Calculated properties

Formula; Symmetry; System; Method; Remark; Result; expt.
alpha-germanium(II) telluride; -; under biaxial strain of +1.6% in the (11-20) plane, other dimensions fixed; DFT (PBEsol); -; "mean NN distance 2.834 Å; minimum first-shell coordination distance d_min of Ge 2.834 Å; longest Ge bond length in the first coordination shell 3.210 Å"; -
Pb2MnHgO4; P4/mmm; -; HSE06 hybrid DFT; -; net spin moment 0.0 μB/atom; -
GeSiO4; I-4m2; -; DFT (PBEsol); -; atomic volume 10 Å^3/atom; -
SnSi7C8; Pm; applied [010]–[001] shear of +4.5%; DFT (PBEsol); -; electron band mass 0.35 m0; -
willemite-II Si3N4; I-43d; +3% uniaxial strain along [001]; GFN1-xTB (tight binding); -; calculated electronic band gap 4.5 eV; unstrained Si3N4 (amorphous): band gap 5.0 eV (stoichiometric)
β-tritin tetranitride; -; uniaxial strain ∥ [0001]: +0.75%; SevenNet-l3i5+D3(BJ) (machine-learned potential); -; atomic volume 17 Å^3/atom; -
PbSiBr6; C2; -; revPBE+D3(BJ); -; directionally averaged hole effective mass (harmonic mean) 1.540 m0; -
InSb; Pmmn; -; DFT (PBE); -; formation energy per atom 0.0 eV/atom; InSb (F-43m): formation enthalpy -30.5 kJ/mol
CuRh2P2I2; F-43m; -; MACE-MPA-0 (machine-learned potential); without LO-TO splitting; highest-frequency Γ mode without LO–TO splitting 305 1/cm; -
RhAl3; P-6m2; lattice fixed to that of CoAl3; DFT (PBE); -; "density of states N(E) averaged over approximately EF ± 0.2 eV 0.438 states/eV per atom; mean Fermi speed 5.227 10⁵ m/s"; -
BaPbZr2O6; P4/mmm; -; DFT (PBEsol); -; formation energy per atom -3.0 eV/atom; -
B20 chromium monosilicide; -; +2% (001) biaxial strain; PET-OMAD-S (machine-learned potential); -; "strain energy 9.656 meV atom⁻¹; mean in-plane stress (negative in compression) 6.417 GPa"; -